{"formula": "Ce3TiBi5", "sg": "No. 193", "xc": "PBEsol, quasi-harmonic to first order", "average linear thermal expansion coefficient at 300 K (PBEsol) [ppm/K]": 14.5, "PBEsol mean coefficient of linear thermal expansion (CLTE) between 300 and 1000 K [ppm/K]": 15.4, "GGA-PBEsol mean Grüneisen coefficient at 300 K": 1.73, "thermal pressure coefficient αK_T at 300 K (PBEsol) [MPa/K]": 2.72}
{"formula": "Re3As7", "sg": "No. 229", "xc": "PBEsol, quasi-harmonic to first order", "average linear thermal expansion coefficient at 300 K (PBEsol) [ppm/K]": 6.5, "PBEsol mean coefficient of linear thermal expansion (CLTE) between 300 and 1000 K [ppm/K]": 6.9, "GGA-PBEsol mean Grüneisen coefficient at 300 K": 1.45, "thermal pressure coefficient αK_T at 300 K (PBEsol) [MPa/K]": 3.40}
{"formula": "Zr2BS", "sg": "P63/mmc", "xc": "PBEsol, quasi-harmonic to first order", "average linear thermal expansion coefficient at 300 K (PBEsol) [ppm/K]": 6.8, "PBEsol mean coefficient of linear thermal expansion (CLTE) between 300 and 1000 K [ppm/K]": 7.6, "GGA-PBEsol mean Grüneisen coefficient at 300 K": 1.41, "experimental value": "linear thermal expansion coefficient 7.64 10⁻⁶/K (polycrystal, 99.03% dense, 295 to 1473 K)"}
{"formula": "LuMoC2", "sg": "Pnma", "xc": "PBEsol, quasi-harmonic to first order", "average linear thermal expansion coefficient at 300 K (PBEsol) [ppm/K]": 5.9, "PBEsol mean coefficient of linear thermal expansion (CLTE) between 300 and 1000 K [ppm/K]": 7.1, "GGA-PBEsol mean Grüneisen coefficient at 300 K": 1.45, "thermal pressure coefficient αK_T at 300 K (PBEsol) [MPa/K]": 3.79}
{"formula": "Hg3Tl", "sg": "No. 221", "xc": "PBEsol, quasi-harmonic to first order", "average linear thermal expansion coefficient at 300 K (PBEsol) [ppm/K]": 44.4, "GGA-PBEsol mean Grüneisen coefficient at 300 K": 2.82, "thermal pressure coefficient αK_T at 300 K (PBEsol) [MPa/K]": 4.63}
{"formula": "K2LaBrF4", "sg": "No. 123", "xc": "PBEsol, quasi-harmonic to first order", "average linear thermal expansion coefficient at 300 K (PBEsol) [ppm/K]": 28.6, "GGA-PBEsol mean Grüneisen coefficient at 300 K": 1.47}
{"formula": "GdCo2RhB2", "sg": "No. 65", "xc": "PBEsol, quasi-harmonic to first order", "average linear thermal expansion coefficient at 300 K (PBEsol) [ppm/K]": 7.7, "PBEsol mean coefficient of linear thermal expansion (CLTE) between 300 and 1000 K [ppm/K]": 8.9, "GGA-PBEsol mean Grüneisen coefficient at 300 K": 1.63, "thermal pressure coefficient αK_T at 300 K (PBEsol) [MPa/K]": 5.05}
{"formula": "C14 Laves phase Na2Ba", "sg": "P63/mmc", "xc": "PBEsol, quasi-harmonic to first order", "average linear thermal expansion coefficient at 300 K (PBEsol) [ppm/K]": 38.4, "GGA-PBEsol mean Grüneisen coefficient at 300 K": 1.06, "thermal pressure coefficient αK_T at 300 K (PBEsol) [MPa/K]": 1.00}
{"formula": "LaY3", "sg": "No. 221", "xc": "PBEsol, quasi-harmonic to first order", "average linear thermal expansion coefficient at 300 K (PBEsol) [ppm/K]": 9.4, "PBEsol mean coefficient of linear thermal expansion (CLTE) between 300 and 1000 K [ppm/K]": 10.3, "GGA-PBEsol mean Grüneisen coefficient at 300 K": 0.80, "thermal pressure coefficient αK_T at 300 K (PBEsol) [MPa/K]": 1.06}
{"formula": "ZrGeSb", "sg": "No. 129", "xc": "PBEsol, quasi-harmonic to first order", "average linear thermal expansion coefficient at 300 K (PBEsol) [ppm/K]": 10.3, "PBEsol mean coefficient of linear thermal expansion (CLTE) between 300 and 1000 K [ppm/K]": 10.7, "GGA-PBEsol mean Grüneisen coefficient at 300 K": 1.71, "thermal pressure coefficient αK_T at 300 K (PBEsol) [MPa/K]": 3.31}
{"formula": "zinc-blende BP", "xc": "PBEsol, quasi-harmonic to first order", "average linear thermal expansion coefficient at 300 K (PBEsol) [ppm/K]": 3.0, "PBEsol mean coefficient of linear thermal expansion (CLTE) between 300 and 1000 K [ppm/K]": 5.0, "GGA-PBEsol mean Grüneisen coefficient at 300 K": 0.71, "experimental value": "linear thermal expansion coefficient 3.65 10⁻⁶/K (zincblende)"}
{"formula": "PaTiTc2", "sg": "No. 225", "xc": "PBEsol, quasi-harmonic to first order", "average linear thermal expansion coefficient at 300 K (PBEsol) [ppm/K]": 7.3, "PBEsol mean coefficient of linear thermal expansion (CLTE) between 300 and 1000 K [ppm/K]": 7.5, "GGA-PBEsol mean Grüneisen coefficient at 300 K": 1.70}
{"formula": "Na3NdBi2", "sg": "No. 164", "xc": "PBEsol, quasi-harmonic to first order", "average linear thermal expansion coefficient at 300 K (PBEsol) [ppm/K]": 27.1, "GGA-PBEsol mean Grüneisen coefficient at 300 K": 1.80}
{"formula": "TaH2", "sg": "No. 186", "xc": "PBEsol, quasi-harmonic to first order", "average linear thermal expansion coefficient at 300 K (PBEsol) [ppm/K]": 5.4, "PBEsol mean coefficient of linear thermal expansion (CLTE) between 300 and 1000 K [ppm/K]": 8.3, "GGA-PBEsol mean Grüneisen coefficient at 300 K": 1.29}
{"formula": "CsCl-type HoMg", "xc": "PBEsol, quasi-harmonic to first order", "average linear thermal expansion coefficient at 300 K (PBEsol) [ppm/K]": 14.8, "PBEsol mean coefficient of linear thermal expansion (CLTE) between 300 and 1000 K [ppm/K]": 15.7, "GGA-PBEsol mean Grüneisen coefficient at 300 K": 1.24}
{"formula": "HoZn", "sg": "No. 221", "xc": "PBEsol, quasi-harmonic to first order", "average linear thermal expansion coefficient at 300 K (PBEsol) [ppm/K]": 11.6, "PBEsol mean coefficient of linear thermal expansion (CLTE) between 300 and 1000 K [ppm/K]": 11.8, "GGA-PBEsol mean Grüneisen coefficient at 300 K": 1.21}
{"formula": "LuRhPdGe2", "sg": "No. 119", "xc": "PBEsol, quasi-harmonic to first order", "average linear thermal expansion coefficient at 300 K (PBEsol) [ppm/K]": 12.6, "PBEsol mean coefficient of linear thermal expansion (CLTE) between 300 and 1000 K [ppm/K]": 13.3, "GGA-PBEsol mean Grüneisen coefficient at 300 K": 2.15, "thermal pressure coefficient αK_T at 300 K (PBEsol) [MPa/K]": 5.04}
{"formula": "Ni4BeB4", "sg": "No. 12", "xc": "PBEsol, quasi-harmonic to first order", "average linear thermal expansion coefficient at 300 K (PBEsol) [ppm/K]": 9.2, "PBEsol mean coefficient of linear thermal expansion (CLTE) between 300 and 1000 K [ppm/K]": 11.2, "GGA-PBEsol mean Grüneisen coefficient at 300 K": 1.75, "thermal pressure coefficient αK_T at 300 K (PBEsol) [MPa/K]": 6.92}
{"formula": "BaAu2Si2", "sg": "No. 139", "xc": "PBEsol, quasi-harmonic to first order", "average linear thermal expansion coefficient at 300 K (PBEsol) [ppm/K]": 16.4, "PBEsol mean coefficient of linear thermal expansion (CLTE) between 300 and 1000 K [ppm/K]": 17.0, "GGA-PBEsol mean Grüneisen coefficient at 300 K": 2.27, "thermal pressure coefficient αK_T at 300 K (PBEsol) [MPa/K]": 4.35}
{"formula": "Li2CuZn3", "sg": "No. 164", "xc": "PBEsol, quasi-harmonic to first order", "average linear thermal expansion coefficient at 300 K (PBEsol) [ppm/K]": 27.1, "GGA-PBEsol mean Grüneisen coefficient at 300 K": 1.87, "thermal pressure coefficient αK_T at 300 K (PBEsol) [MPa/K]": 5.38}
{"formula": "Ti2AlB2", "sg": "No. 187", "xc": "PBEsol, quasi-harmonic to first order", "average linear thermal expansion coefficient at 300 K (PBEsol) [ppm/K]": 6.5, "PBEsol mean coefficient of linear thermal expansion (CLTE) between 300 and 1000 K [ppm/K]": 8.0, "GGA-PBEsol mean Grüneisen coefficient at 300 K": 1.25}
{"formula": "SrCaTl14", "sg": "No. 99", "xc": "PBEsol, quasi-harmonic to first order", "average linear thermal expansion coefficient at 300 K (PBEsol) [ppm/K]": 31.8, "GGA-PBEsol mean Grüneisen coefficient at 300 K": 2.32, "thermal pressure coefficient αK_T at 300 K (PBEsol) [MPa/K]": 3.41}
{"formula": "LiYbGa4", "sg": "P-6m2", "xc": "PBEsol, quasi-harmonic to first order", "average linear thermal expansion coefficient at 300 K (PBEsol) [ppm/K]": 17.1, "PBEsol mean coefficient of linear thermal expansion (CLTE) between 300 and 1000 K [ppm/K]": 18.0, "GGA-PBEsol mean Grüneisen coefficient at 300 K": 1.34, "thermal pressure coefficient αK_T at 300 K (PBEsol) [MPa/K]": 2.96}
{"formula": "MgSnSb2", "sg": "No. 115", "xc": "PBEsol, quasi-harmonic to first order", "average linear thermal expansion coefficient at 300 K (PBEsol) [ppm/K]": 3.4, "PBEsol mean coefficient of linear thermal expansion (CLTE) between 300 and 1000 K [ppm/K]": 4.1, "GGA-PBEsol mean Grüneisen coefficient at 300 K": 0.35, "thermal pressure coefficient αK_T at 300 K (PBEsol) [MPa/K]": 0.40}